Simulation summary

pyrochlore O$_{7}$Ti$_{2}$Yb$_{2}$
functional: r²SCAN
volume: 11.4 Å³/atom
measured: volume = 11.68 Å³/atom (diffraction)

Hf$_{2}$Nb$_{2}$Rh (space group I4/mmm)
functional: PBEsol
B$_{0}$: 169 GPa

AsGeTe$_{2}$ (space group P4/mmm)
functional: r²SCAN+rVV10
E$_{f}$: 0.07 eV per atom

CsHgLuTe$_{3}$ (space group Cmcm)
functional: r²SCAN+rVV10
G: 15 GPa
E-modulus: 38 GPa

AgCa$_{3}$Cu(001) surface (space group P2$_{1}$/m)
functional: r²SCAN
surface energy γ: 0.63 J m⁻²

GeRa$_{4}$S$_{8}$Si (space group Pmc2$_{1}$)
functional: r²SCAN+rVV10
total magnetic moment per atom: 0.00 Bohr magnetons per atom

MgO$_{4}$SnZn (space group P4$_{1}$22)
functional: r²SCAN
calculated direct band gap: 3.05 eV

GeMn$_{5}$(010) surface (space group Cmmm)
functional: BEEF-vdW, on RPBE's structures
remark: relaxed again to a volume 9% smaller than its try's
H adsorption energy (BEEF-vdW): -0.09 eV
adsorption energy ΔE$_{ads}$ of CH$_{3}$ calculated with the BEEF-vdW functional: 0.41 eV
BEEF-vdW adsorption energy difference E$_{ads}$(H) − E$_{ads}$(CH$_{3}$): -0.49 eV